compound  space group  system  expt.  theory  result
Ni  Fm-3m  +1% biaxial strain in the (110) plane  unstrained Ni (Fm-3m): ordered moment 0.6 μB (for Ni, reduced to saturation at 0 K); unstrained Ni (fcc, Fm-3m): magnetic anisotropy constant -0.005 MJ/m³ (298 K, K1)  DFT-LDA  density of states within about 0.2 eV of the Fermi level 1.673 states/eV per atom; mean Fermi velocity 2.832 10⁵ m/s; spin polarisation near the Fermi level -78.77 %; largest spin moment on one atom 0.605 μB; magnetocrystalline anisotropy (positive for an easy axis) 0.018 meV/atom; magnetocrystalline anisotropy per volume (positive for an easy axis) 0.285 MJ/m³
IrB  Cmcm  +3% biaxial strain in the (010) plane  -  HSE  density of states within about 0.2 eV of the Fermi level 0.068 states/eV per atom; energy relative to the unstrained cell 38.02 meV/atom; mean in-plane stress, positive in tension 17.32 GPa
Zr2BAs  Cmcm  -  -  GGA-PBEsol  density of states within about 0.2 eV of the Fermi level 0.399 states/eV per atom; shear modulus (Hill average) 95.98 GPa; Young's modulus (Hill average) 234.3 GPa; Poisson's ratio (Hill average) 0.221; longitudinal speed of sound in a polycrystal 6.264 km/s; transverse speed of sound in a polycrystal 3.749 km/s
body-centered cubic Nb  -  +1.6% biaxial strain in the (110) plane  -  optB88-vdW  density of states within about 0.2 eV of the Fermi level 1.564 states/eV per atom; mean Fermi velocity 5.441 10⁵ m/s; energy relative to the unstrained cell 1.304 meV/atom; mean in-plane stress, positive in tension 0.673 GPa
Nb2MoO6  P-31m  -  -  WC  density of states within about 0.2 eV of the Fermi level 0.700 states/eV per atom
NbMn2Te6  C2/m  +0.8% biaxial strain in the (010) plane  -  rVV10  density of states within about 0.2 eV of the Fermi level 0.489 states/eV per atom; spin polarisation near the Fermi level -37.04 %; largest spin moment on one atom 2.626 μB; energy relative to the unstrained cell 0.706 meV/atom; mean in-plane stress, positive in tension 0.493 GPa
SrTaO3  I4/mcm  +1% uniaxial strain along [110]  -  r²SCAN  density of states within about 0.2 eV of the Fermi level 0.242 states/eV per atom; energy relative to the unstrained cell 1.177 meV/atom; uniaxial stress, positive in tension 3.098 GPa
Zr3Rh2Ga4  P-6  -  -  GGA-PBEsol  density of states within about 0.2 eV of the Fermi level 0.372 states/eV per atom
Hf3Nb3Pt2  Pmm2  -  -  rev-vdW-DF2  density of states within about 0.2 eV of the Fermi level 0.663 states/eV per atom
TiCrP  P-62m  +2.4% biaxial strain in the (0001) plane, other dimensions held  -  r²SCAN  density of states within about 0.2 eV of the Fermi level 0.520 states/eV per atom; energy relative to the unstrained cell 23.05 meV/atom; mean in-plane stress, positive in tension 11.55 GPa
Al  Fm-3m  at 5 GPa  -  HSE  density of states within about 0.2 eV of the Fermi level 0.321 states/eV per atom; mean Fermi velocity 16.59 10⁵ m/s
FeGe2  I4/mcm  +3% shear strain between [110] and [001]  unstrained FeGe2 (I4/mcm): ordered moment 1 μB (for Fe, 4.2 K, approximate)  BEEF-vdW  density of states within about 0.2 eV of the Fermi level 0.460 states/eV per atom; spin polarisation near the Fermi level -18.13 %; largest spin moment on one atom 1.278 μB
MgAlBr6  Fm-3m  -  -  HSE  density of states within about 0.2 eV of the Fermi level 0.654 states/eV per atom
Hf2InN  R-3m  +2% uniaxial strain along [11-20]  -  WC  density of states within about 0.2 eV of the Fermi level 0.417 states/eV per atom; mean Fermi velocity 4.291 10⁵ m/s
MnSn2  I4/mcm  -  ordered moment 2.33 μB (for Mn)  v2-sregTM  density of states within about 0.2 eV of the Fermi level 0.476 states/eV per atom; spin polarisation near the Fermi level -29.63 %; largest spin moment on one atom 2.369 μB
Pt2PbSi2  P63/mmc  -  -  DFT-LDA  density of states within about 0.2 eV of the Fermi level 0.334 states/eV per atom
YCoIn5  P4/mmm  -  -  GGA-PBEsol  density of states within about 0.2 eV of the Fermi level 0.338 states/eV per atom
U3Os2NiAl3  P-62m  -  -  r²SCAN  density of states within about 0.2 eV of the Fermi level 1.039 states/eV per atom; spin polarisation near the Fermi level 48.72 %; largest spin moment on one atom 1.779 μB
Ba6MgPbO2  Fm-3m  -1% biaxial strain in the (001) plane  -  GGA-PBEsol  density of states within about 0.2 eV of the Fermi level 0.967 states/eV per atom; energy relative to the unstrained cell 1.134 meV/atom; mean in-plane stress, positive in tension -0.590 GPa
WMoRuNi  Pmm2  +1.6% uniaxial strain along [010], other dimensions held  -  GGA-PBEsol  density of states within about 0.2 eV of the Fermi level 0.970 states/eV per atom; mean Fermi velocity 3.470 10⁵ m/s; energy relative to the unstrained cell 5.135 meV/atom; uniaxial stress, positive in tension 7.690 GPa
merenskyite (PdTe2)  -  +3% biaxial strain in the (10-10) plane  -  r²SCAN  density of states within about 0.2 eV of the Fermi level 0.461 states/eV per atom; mean Fermi velocity 5.929 10⁵ m/s; energy relative to the unstrained cell 10.70 meV/atom; mean in-plane stress, positive in tension 2.194 GPa
MnNi3Co  I4mm  -  -  r²SCAN  density of states within about 0.2 eV of the Fermi level 0.642 states/eV per atom; spin polarisation near the Fermi level -55.74 %; largest spin moment on one atom 3.732 μB
Mg2RhAl3  R-3m  at 10 GPa  -  HSE  density of states within about 0.2 eV of the Fermi level 0.256 states/eV per atom
MgAuSb  P63/mmc  -  -  v2-sregTM  density of states within about 0.2 eV of the Fermi level 0.244 states/eV per atom